Simulation summary

compound	symmetry	method	formation energy from the elements [eV atom⁻¹]	experiment
PtTe2Br	C2/m	r2SCAN+rVV10	-0.43	-
PdYb2Ge6	Cmce	r²SCAN	-0.53	-
YTb3K4S8	R-3m	r2SCAN+rVV10	-2.20	-
Sc2Zn5Ba3O11	F-43m	r²SCAN	-2.54	-
Ga12AgCa2	P4/nbm	r²SCAN	-0.26	-
Ga2Co2La7	Cmmm	r²SCAN	-0.19	-
AgTbTe2	P-42_1m	r2SCAN+rVV10	-1.08	-
RbSrBiCl6	P-31c	r2SCAN+rVV10	-2.02	-
PdIrMo2	Pmm2	r²SCAN	-0.16	-
TlYMgBr6	P-31c	r2SCAN+rVV10	-1.71	-
Ga3Pt2Mg2	C2/m	r²SCAN	-0.69	-
AgPbPuCl6	P42nm	r2SCAN+rVV10	-1.68	-
SrLaPd2	Amm2	r²SCAN	-0.72	-
GaZn2AuSr	I4mm	r²SCAN	-0.49	-
Ca3PdN	Pmma	r²SCAN	-0.69	-
C22H24N2O6S	P1	r2SCAN+rVV10	-0.18	-
Fe2CrAs6	P2/m	r²SCAN	-0.16	-
NiFe	Pnma	r²SCAN	-0.05	-
InPt2Sc2	Immm	r²SCAN	-1.07	-
Sn3Ba14As12	R3	r2SCAN+rVV10	-1.26	-
Ti2MoRu	P4/mmm	r²SCAN	-0.44	-
NaZn2GaBr6	C2/c	r2SCAN+rVV10	-1.03	-
C13H14Cl2F6N3P	P-1	r2SCAN+rVV10	-0.60	-
Co4Mn3Ti	Im-3m	r²SCAN	-0.28	-
HfCo	Cmcm	r²SCAN	-0.33	HfCo (Pm-3m): formation enthalpy -85.7 kJ/mol (by direct synthesis calorimetry)
Mn2RuIr6	P-1	r²SCAN	-0.15	-
Mg2Ir12Si7	P-6	r²SCAN	-0.64	-
Y2O2(SeO4)	I41/acd	r²SCAN	-2.56	-
SnLa2Ge	P2_1/m	r²SCAN	-0.91	-
Y3CeS6	P2_1/m	r²SCAN	-2.42	-
BiPdNb	I4/mmm	r²SCAN	-0.21	-
PdIr2Ni	R-3m	r²SCAN	0.07	-